First-principles data

At the DFT-PBEsol level, a Ga-on-Zn substitution (site 2 of 3) in monoclinic ordered Mg0.5Zn0.5O (space group No. 8) (1 of 9 replaced) shows a lattice constant a of 11.76 Å, a lattice constant b of 3.274 Å, a lattice constant c of 7.679 Å, a mean distance from the doped site to its 4 nearest neighbours of 1.893 Å and a change in volume per atom of 0.788 %.

According to PET-OMAD-S (machine-learned potential), monoclinic CGeSi6Sn4 (space group No. 5) has a bulk modulus of 74 GPa.

At the DFT-PBEsol level, trigonal CHfNW (space group No. 156) shows a lattice constant a of 2.970 Å, a lattice constant c of 5.757 Å, a density of 14.66 g/cm³, a mean distance to the nearest neighbour of 2.203 Å and a mean distance from W to its 6 nearest neighbours of 2.175 Å.

According to SCAN, the (001) surface of Cd2P3I (space group C2/c) (3.7 Å film) has an ionization potential of 5.05 eV.

According to DFT (LDA), O substituting for N (site 4 of 4) in YSc6N7 (space group R-3m) (14.3% O) has a density of states within about 0.4 eV of the Fermi level of 0.141 states/eV per atom.

According to SevenNet-0 (machine-learned potential), CaMnSi (space group P4/nmm) has a volume of 19.5 Å³ per atom. As measured, it has a volume of 20.82 Å³/atom (diffraction).

At the DFT-PBEsol level, the (010) orthorhombic Ge2NiRu surface (space group No. 26) (12.3 Å thick film) shows a work function of 4.42 eV.

According to DFT-PBE, the (11-20) 2H-copper indium oxide surface (6.6 Å thick film) has an electron affinity of 4.14 eV.